Computed values

We ran r²SCAN+U+rVV10 on MoS$_{2}$Cl$_{3}$ [P$\bar{1}$] and found that its V/N is 22.7 Å3/atom.
We ran r²SCANh on SrI$_{2}$ [Fm$\bar{3}$m] and found that its V/N is 43.2 Å3/atom. In experiments on SrI2 (Pbca), the volume is 41.45 Å³/atom (diffraction).
When Rb$_{3}$LiFeMoO$_{8}$ [P3m1] is calculated with r²SCAN+U, the V/N is 17.3 Å3/atom.
When LiCoMnO$_{4}$ [Imma] is calculated with PBE+U, the V/N is 9.6 Å3/atom.
When PbEu$_{2}$SnTe$_{4}$ [P4/mmm] is calculated with r²SCAN+rVV10, the V/N is 34.0 Å3/atom.
We ran PBE on CaAuGa [Pnma] and found that its V/N is 21.8 Å3/atom. Experimentally, it has a volume of 21.31 Å³/atom (diffraction).
When AlSiSe3 [P-31m] is calculated with r²SCAN+rVV10, the V/N is 22.8 Å3/atom.
When Mg$_{4}$TeSe$_{2}$S [I$\bar{4}$2m] is calculated with r²SCAN+rVV10, the V/N is 26.7 Å3/atom.